Computed values

| formula | symmetry | theory | remark | result | measured |
|---|---|---|---|---|---|
| Cd3In2O6 | R3m, no. 160 | MACE-MPA-0 (machine-learned potential) | - | volume 15.6 Å³/atom | - |
| NbO4V | P-4m2, no. 115 | DFT (PBEsol) | - | density of states within about 0.2 eV of the Fermi level 0.328 states/eV per atom; spin polarisation near the Fermi level 84.05 %; largest spin moment on one atom 1.701 μB | - |
| Cs2F3I3Pt | Fmm2, no. 42 | PET-MAD-S 1.6 (machine-learned potential) | - | energy of formation -1.67 eV/atom | - |
| ordered Mg0.5Zn0.5O | P3m1, no. 156 | PBEsol+D3 | - | energy of formation -2.25 eV/atom | - |
| Ca3O6PtV | R-3c, no. 167 | PBE+U | - | lattice constant a 9.286 Å; lattice constant c 11.20 Å | - |
| HgS | P63mc, no. 186 | CHGNet 0.3.0 (machine-learned potential) | - | volume 27.0 Å³/atom | HgS (F-43m): volume = 25.05 Å³/atom (diffraction) |
| ordered WSe0.5Te1.5 | P-3m1, no. 164 | MACE-MPA-0 (machine-learned potential) | doubtful: it includes the strain energy of another functional's geometry | energy of formation -0.20 eV/atom | - |
| N2OZr2 | I4/mmm, no. 139 | SCAN | doubtful | mean electron mass 0.37 m_e | - |